DFT results

Formula; Space group; Case; Method; Bulk modulus [GPa]; experimental value
BiCuOSe; P4/nmm; -; HSE06+D3; 100; bulk modulus 83 GPa (powder, synchrotron XRD in diamond anvil cell)
γ'-MoC; P63/mmc; -; vdW-DF2; 280; -
BaB6; Pm-3m; -; rev-vdW-DF2; 150; -
cubic Nb3Sn; -; structure from r2SCAN relaxation; RPA; 171; bulk modulus 165 GPa (A15, 35 K, adiabatic)
ZnAl2O4 spinel; Fd-3m; -; PBEsol, Reuss's bound at 300 K, on the crystal relaxed again in that; 194; bulk modulus 202 GPa (normal spinel, powder)
wolframite-type MgWO4; -; -; revPBE+D3; 140; bulk modulus 144 GPa (single crystal, high-pressure single-crystal diffraction of Macavei and Schulz)
W; -; -; r2SCAN; 322; bulk modulus 299 GPa (single crystal, from elastic constants)
argutite (GeO2); -; -; HSEsol; 272; bulk modulus 265 GPa (rutile type, K' fixed at 4, high-pressure X-ray diffraction)
ZnTe; -; -; vdW-DF2; 35; bulk modulus 50.9 GPa
CsSCN; Pnma; -; PBE+D3; 13; bulk modulus 13.2 GPa (adiabatic)
Si; -; -; SCAN; 100; bulk modulus 99 GPa (diamond)
AlB2-type CrB2; -; -; r2SCAN+D3; 236; bulk modulus 228 GPa
K2Mg(CO3)2; R-3m; -; revPBE, Reuss's bound, as under hydrostatic pressure; 27; bulk modulus 57 GPa (single crystal, synchrotron single-crystal XRD in a diamond-anvil cell)
ErPdBi; F-43m; -; B3LYP; 79; -
C14 TiCr2; P63/mmc; -; revPBE; 190; bulk modulus 159 GPa (C14)
CdI2-type CoBr2; -; -; r2SCAN+rVV10, Reuss's bound, as under hydrostatic pressure; 22; bulk modulus 24.9 GPa
InP; -; -; vdW-DF3-opt2; 63; bulk modulus 72 GPa (zincblende)
Ba2YCu3O7; Pmmm; -; vdW-DF2, Reuss's bound, as under hydrostatic pressure; 91; bulk modulus 103 GPa (oxygen-deficient O7-δ, high-pressure X-ray diffraction)
CaGeO3 perovskite; Pnma; -; rev-vdW-DF2; 176; bulk modulus 198 GPa (perovskite, isotropic aggregate)
NiO; Fm-3m; -; r2SCAN+U; 213; bulk modulus 192 GPa (low-pressure distorted rock salt, powder, 295 K, synchrotron XRD in diamond anvil cell)
ZrSiS; P4/nmm; -; LDA; 148; bulk modulus 141 GPa (tetragonal PbFCl-type, high-pressure synchrotron XRD)
cubic BaF2; Fm-3m; -; r2SCAN0; 63; bulk modulus 56.9 GPa (fluorite, ultrasonics)
jamesonite Pb4FeSb6S14; -; -; r2SCAN+D4; 34; -
sursassite Mn2Al3Si3O11(OH)3; -; -; vdW-DF-cx; 139; -
Sr; Fm-3m; -; PBE0; 11; bulk modulus 11.8 GPa
rocksalt EuTe; -; -; LAK; 35; bulk modulus 40 GPa
hauerite (MnS2); Pa-3; -; revPBE; 49; bulk modulus 76 GPa (hauerite, static compression)
Ta4AlC3 MAX phase; -; -; r2SCAN; 251; bulk modulus 261 GPa (high-pressure X-ray diffraction)
CrAs; Pnma; -; vdW-DF2; 80; -
RhSb3; Im-3; -; rev-vdW-DF2; 91; bulk modulus 95 GPa (skutterudite, powder, 298 K, Birch fit below 10 GPa, B0' fixed at 6, high-pressure XRD)
chrysoberyl (BeAl2O4); -; -; HSE06+D3; 247; bulk modulus 242 GPa (high-pressure X-ray diffraction)
Rb2CuCl4; Cmce; -; PBE0, Reuss's bound, as under hydrostatic pressure; 13; -